DFT results

SrFe2P4O14 [P-1], +3% biaxial strain in the (001) plane
functional: GGA-PBEsol
remark: not the ground state
a-axis length: 4.962 Å
unit-cell edge length b: 7.361 Å
c lattice constant: 7.678 Å
density: 3.401 g/cm³
mean nearest-neighbor separation: 1.626 Å
smallest first-neighbour distance of iron: 1.949 Å
experimental value: SrFe2P4O14 (P-1): a = 4.795, b = 7.108, c = 7.83 Å (diffraction, on the paper's own axes)

Hf2ZrWC4 [C2/m]
functional: r²SCAN
a-axis length: 10.73 Å
unit-cell edge length b: 3.230 Å
c lattice constant: 5.590 Å
density: 11.84 g/cm³
mean nearest-neighbor separation: 2.250 Å
β angle of the conventional unit cell: 100.1 degrees

ScTeCl, two-dimensional structure
functional: r²SCAN
a-axis length: 4.479 Å
mean nearest-neighbor separation: 2.453 Å
thickness between the outermost atoms: 5.942 Å
smallest first-neighbour distance of scandium: 2.264 Å
longest Sc bond length in the first coordination shell: 2.264 Å

WMo3Se8 [Pmm2]
functional: PBE+D3(BJ)
a-axis length: 3.276 Å
unit-cell edge length b: 12.72 Å
c lattice constant: 5.675 Å
density: 7.745 g/cm³
mean nearest-neighbor separation: 2.527 Å
smallest first-neighbour distance of tungsten: 2.527 Å

RuLuB [P6̄2m, #189]
functional: GGA-PBEsol
a-axis length: 6.555 Å
c lattice constant: 3.309 Å
density: 11.60 g/cm³
mean nearest-neighbor separation: 2.454 Å
smallest first-neighbour distance of ruthenium: 2.311 Å
longest Ru bond length in the first coordination shell: 2.863 Å

Ti₃SiSe₈ [C2/m, #12]
functional: GGA-PBEsol
a-axis length: 11.06 Å
unit-cell edge length b: 7.130 Å
c lattice constant: 6.265 Å
density: 5.404 g/cm³
mean nearest-neighbor separation: 2.479 Å
β angle of the conventional unit cell: 90.96 degrees

BiSbS₃ [Immm, #71], at a pressure of 4 GPa
functional: r2SCAN+D3(BJ)
a-axis length: 4.331 Å
unit-cell edge length b: 5.100 Å
c lattice constant: 20.55 Å
density: 6.247 g/cm³
mean nearest-neighbor separation: 2.628 Å
smallest first-neighbour distance of sulfur: 2.550 Å

AlBN₂ [P3m1, #156], (0001) in-plane biaxial strain of -1.2%
functional: GGA-PBEsol
a-axis length: 2.817 Å
c lattice constant: 4.685 Å
density: 3.394 g/cm³
mean nearest-neighbor separation: 1.635 Å
smallest first-neighbour distance of aluminum: 1.790 Å
longest Al bond length in the first coordination shell: 1.890 Å

Co₂Na₂B₂O₇ [P3̄1c, #163]
functional: PBE+U
a-axis length: 5.005 Å
c lattice constant: 15.40 Å

NiFeW₄B₄ [C2/m, #12]
functional: GGA-PBEsol
a-axis length: 8.396 Å
unit-cell edge length b: 3.164 Å
c lattice constant: 8.387 Å
density: 14.63 g/cm³
mean nearest-neighbor separation: 2.088 Å
β angle of the conventional unit cell: 114.5 degrees

LuYO₃ [P6₃/mmc, #194]
functional: GGA-PBEsol
a-axis length: 3.637 Å
c lattice constant: 12.61 Å
density: 7.170 g/cm³
mean nearest-neighbor separation: 2.173 Å
smallest first-neighbour distance of lutetium: 2.100 Å
longest Lu bond length in the first coordination shell: 2.176 Å

Al2Au [I4/mcm]
functional: GGA-PBEsol
a-axis length: 6.212 Å
c lattice constant: 5.341 Å
density: 8.087 g/cm³
mean nearest-neighbor separation: 2.647 Å
smallest first-neighbour distance of gold: 2.670 Å
longest Au bond length in the first coordination shell: 2.716 Å
experimental value: Al2Au (fcc, Fm-3m): density = 7.71 g/cm³ (X-ray density from lattice constant)